Computed values

AlN (aluminum nitride), (110)-oriented slab, about 11 Å thick, with boron in place of the outermost aluminum | DFT-PBE | ionisation energy: 6.67 eV
monoclinic Sn<sub>2</sub>HfS<sub>5</sub>Se (space group Cm) | PBE+D3(BJ) | mean interlayer d-spacing: 5.907 Å
β-copper(I) bromide (space group P6<sub>3</sub>mc) | DFT (LDA) | V/N: 21.3 A^3/atom [expt.: volume = 23.77 Å³/atom (diffraction)]
MgZnO2 (space group R3m), (11-20) surface, 8.2 Å film | HSE06@PBE | ionisation energy: 6.99 eV
cubic gallium nitride, Se substitutional on N (Se<sub>N</sub>), 1 of 16 replaced | SevenNet-l3i5+D3(BJ) (machine-learned potential) | substitution energy E<sub>sub</sub>: 2.21 eV
γ-lithium aluminum oxide | DFT-PBEsol | theoretical largest energy gap near the Fermi level: 4.513 eV | theoretical E<sub>gap</sub> (HOMO-LUMO): 4.513 eV
wurtzite cadmium telluride | DFT (r2SCAN) | lattice parameter a: 4.632 Å | c: 7.596 Å [expt.: a = 4.57, c = 7.47 Å (wurtzite, 298 K)]
trigonal SnTiSe<sub>4</sub> (space group P3m1) | PBE+D3(BJ) | lattice parameter a: 7.353 Å | c: 11.98 Å
tetragonal Al<sub>4</sub>Ba (space group I4/mmm), Ge substitutional on Al (Ge<sub>Al</sub>) (5-fold site), (001)-oriented, in-plane biaxial strain of +1.5%, 1 of 20 sites doped | DFT-PBE | D(E) averaged from about 0.4 eV below to about 0.4 eV above E<sub>F</sub>: 0.314 states/eV per atom
tetragonal ordered Sn<sub>0.75</sub>Si<sub>0.25</sub> (space group I-42d) | LAK (remark: doubtful: it includes the strain energy of another functional's geometry) | formation energy: 0.51 eV per atom
monoclinic Ni<sub>3</sub>Co<sub>5</sub>Nb<sub>3</sub> (space group Cm) | DFT (LDA) | net spin moment: 0.12 Bohr magnetons per atom
orthorhombic Sn<sub>3</sub>Ni<sub>2</sub>Pd<sub>4</sub> (space group Amm2) | MACE-MPA-0 (machine-learned potential) | formation energy: -0.37 eV per atom
monoclinic ordered W<sub>0.5</sub>Mo<sub>0.5</sub>Se<sub>1.75</sub>Te<sub>0.25</sub> (space group Cm) | r2SCAN+rVV10 | lattice parameter a: 27.24 Å | length of lattice vector b: 3.333 Å | c: 5.766 Å
monoclinic ordered In<sub>0.6</sub>Ga<sub>0.4</sub>P<sub>0.2</sub>As<sub>0.8</sub> (space group Cm), neutral As vacancy (V<sub>As</sub>) (site 2 of 4), calculated in a cell of 30 atoms | DFT-PBE | theoretical E<sub>gap</sub> (HOMO-LUMO): 0.000 eV
monoclinic HfWSe<sub>4</sub> (space group Cm), ultrathin sheet, 1 ML | r2SCAN+D3(BJ) | D(E) averaged from about 0.2 eV below to about 0.2 eV above E<sub>F</sub>: 0.480 states/eV per atom
monoclinic In<sub>2</sub>ScYN<sub>4</sub>(010) surface (space group C2/m), 8.3 Å slab | DFT-PBEsol | specific surface energy: 2.14 J m⁻²